formula, symmetry, functional, remark, volume [Å³ per atom], experiment
rhombohedral PbCdSSe, R3m, PET-OMAD-S (machine-learned potential), -, 23.8, -
monoclinic ordered Sn0.25Si0.75, C2/m, r²SCAN, -, 23.3, -
trigonal WMoSe3Te, P3m1, PET-OMAD-S+D3(BJ) (machine-learned potential), -, 19.8, -
wurtzite ZnSe, -, GGA-PBEsol, -, 22.3, volume = 22.39 Å³/atom (diffraction)
hexagonal HfWN2, P-6, PET-OMat-S (machine-learned potential), -, 11.8, -
rhombohedral SrTiO3, R3m, rigid-ion Morse (force field), doubtful, 12.1, SrTiO3 (Pm-3m): volume = 11.85 Å³/atom (diffraction)
W2Te3S, Cm, rev-vdW-DF2, -, 24.2, -
monoclinic In3GaTe2SeS, Cm, r²SCAN+D3(BJ), -, 30.7, -
monoclinic W3Ge2Si4, C2/m, PET-MAD-S 1.6 (machine-learned potential), -, 13.9, -
Si2GeC, P-4m2, GFN1-xTB (tight binding), -, 16.3, -
zinc-blende CdTe, F-43m, LDA, -, 33.1, volume = 34.01 Å³/atom (diffraction)
monoclinic ordered Sn0.25Ge0.75O2, C2, PW91, -, 15.1, -
cubic BaSrZrTiO6, F-43m, MACE-MPA-0+D3(BJ) (machine-learned potential), -, 13.6, -
zinc-blende AlP, F-43m, SevenNet-l3i5+D3(BJ) (machine-learned potential), -, 20.2, -
cubic Li3NbS4, P-43m, GGA-PBEsol, -, 27.1, -
rhombohedral Bi2Te2S, R-3m, LDA, -, 29.9, volume = 32.48 Å³/atom (diffraction)
Hf2ZrTiNb2N6, C2, GGA-PBEsol, -, 10.9, -
orthorhombic Ru2Rh3NiAl6, Pmmm, SevenNet-l3i5 (machine-learned potential), -, 13.3, -
cubic PdTe2, Pa-3, GGA-PBEsol, -, 23.7, "PdTe2 (P-3m1): volume = 23.90 Å³/atom (113 K, diffraction)"
rock salt CsCl, Fm-3m, GGA-PBEsol, -, 40.8, volume = 43.24 Å³/atom (diffraction)
rhombohedral CdHgSTe, R3m, PET-OMat-S+D3(BJ) (machine-learned potential), -, 30.2, -
monoclinic Pd2PtNi3Ge2Si, Pm, RPBE, -, 14.1, -
monoclinic PtPdSe3S, P21, rev-vdW-DF2, -, 21.7, -
monoclinic SnPtS2Se2, Pm, PBE+D3(BJ), -, 21.3, -
zinc blende CdSe, F-43m, LDA, -, 27.7, CdSe (P63mc): volume = 28.05 Å³/atom (diffraction)
trigonal Sc2GaN3, P-3m1, PET-MAD-S 1.6 (machine-learned potential), -, 10.6, -
rhombohedral Li2CdSiGe2, R3m, GGA-PBE, -, 19.3, -
pyrite-type ZnSe2, -, PET-MAD-S 1.6 (machine-learned potential), -, 20.8, -
hexagonal Sr3CrN3, P63/m, GGA-PBE, -, 19.9, -
hexagonal ordered InSe0.5S0.5, P63mc, PET-OMat-S+D3(BJ) (machine-learned potential), -, 27.9, -
MoNiAl4, I4/mmm, SevenNet-l3i5 (machine-learned potential), -, 17.2, -
tetragonal In4Bi3P, I4mm, GGA-PBE, -, 30.1, -